First-principles data

## TiSn4O10 [P-421m]
r2SCAN+rVV10 results
rigidity modulus: 101 GPa
elastic modulus (E): 262 GPa

## NiAs-type BaO [#194]
DFT-r2SCAN results
rigidity modulus: 30 GPa
elastic modulus (E): 79 GPa
experiment: BaO (Fm-3m): shear modulus 35.4 GPa

## Fe₄Al₃Si [#139]
DFT-r2SCAN results
rigidity modulus: 77 GPa
elastic modulus (E): 185 GPa

## Y₃RuCu₂ [#123]
DFT-r2SCAN results
rigidity modulus: 41 GPa
elastic modulus (E): 106 GPa

## ZrRh₂Au [#123]
DFT-PBEsol results
rigidity modulus: 101 GPa
elastic modulus (E): 262 GPa

## CaO₃ [#41]
r2SCAN+U+rVV10 results
rigidity modulus: 30 GPa
elastic modulus (E): 80 GPa

## Sc₄S₃ [#221]
DFT-r2SCAN results
rigidity modulus: 56 GPa
elastic modulus (E): 142 GPa

## ZnWO₄ [#13]
r2SCAN+U results
rigidity modulus: 57 GPa
elastic modulus (E): 154 GPa

## CaCr₄C₄ [#87]
DFT-PBEsol results
rigidity modulus: 81 GPa
elastic modulus (E): 214 GPa

## CaCoC [#131]
DFT-r2SCAN results
rigidity modulus: 52 GPa
elastic modulus (E): 131 GPa

## ScVO₄ [#63]
DFT-r2SCAN results
rigidity modulus: 50 GPa
elastic modulus (E): 128 GPa

## NbN [#189]
DFT-r2SCAN results
rigidity modulus: 177 GPa
elastic modulus (E): 444 GPa
experiment: NbN (hexagonal epsilon-NbN, P63/mmc): shear modulus 200.5 GPa (ceramic, 300 K, ultrasonic interferometry); NbN (ε, hexagonal, P63/mmc): Young's modulus 480 GPa

## Sr₃In [#176]
DFT-r2SCAN results
rigidity modulus: 10 GPa
elastic modulus (E): 25 GPa

## Ba₂CrVO₆ [#194]
r2SCAN+U results
rigidity modulus: 92 GPa
elastic modulus (E): 227 GPa

## NaLiHfO₃ [#15]
DFT-r2SCAN results
rigidity modulus: 71 GPa
elastic modulus (E): 175 GPa

## GeIrO₄ [#65]
DFT-r2SCAN results
rigidity modulus: 116 GPa
elastic modulus (E): 303 GPa

## Zr3Ta2C5 [C2/m]
DFT-r2SCAN results
rigidity modulus: 204 GPa
elastic modulus (E): 490 GPa

## ordered Cs₂K₀.₅Li₀.₅GaF₆ [#166]
DFT-r2SCAN results
rigidity modulus: 16 GPa
elastic modulus (E): 43 GPa

## Sc2O [Fd-3m]
DFT-r2SCAN results
rigidity modulus: 40 GPa
elastic modulus (E): 106 GPa

## LaRhSbO6 [P312]
DFT-r2SCAN results
rigidity modulus: 54 GPa
elastic modulus (E): 144 GPa

## CaMg₃(CO₃)₄ [#148]
DFT-r2SCAN results
rigidity modulus: 57 GPa
elastic modulus (E): 146 GPa

## Sr3SiO5 [I4/mcm]
DFT-r2SCAN results
rigidity modulus: 56.8 GPa
elastic modulus (E): 142 GPa

## FeTiSbO₆ [#102]
r2SCAN+U+rVV10 results
rigidity modulus: 108 GPa
elastic modulus (E): 278 GPa

## B1 KBr
r2SCAN+rVV10 results
rigidity modulus: 9 GPa
elastic modulus (E): 24 GPa
experiment: shear modulus 7.85 GPa, Young's modulus 26.9 GPa (cubic, single crystal)

## Ba₂Cd₂Bi₃ [#12]
r2SCAN+rVV10 results
rigidity modulus: 20 GPa
elastic modulus (E): 50 GPa

## Y₃HgTe₂ [#71]
r2SCAN+rVV10 results
rigidity modulus: 34 GPa
elastic modulus (E): 86 GPa

## TlAgO₂ [#166]
DFT-r2SCAN results
rigidity modulus: 18 GPa
elastic modulus (E): 50 GPa

## YZr3Ir2 [Fd-3m]
DFT-r2SCAN results
rigidity modulus: 29 GPa
elastic modulus (E): 79 GPa

## Sr2SbH [P4/nmm]
r2SCAN+rVV10 results
rigidity modulus: 30 GPa
elastic modulus (E): 71 GPa

## GaAl2C [P63/mmc]
DFT-r2SCAN results
rigidity modulus: 57 GPa
elastic modulus (E): 147 GPa

## weberite-type La₃TaO₇ [#63]
DFT-r2SCAN results
rigidity modulus: 72 GPa
elastic modulus (E): 183 GPa

## Y₃AlO₆ [#58]
DFT-r2SCAN results
rigidity modulus: 93 GPa
elastic modulus (E): 239 GPa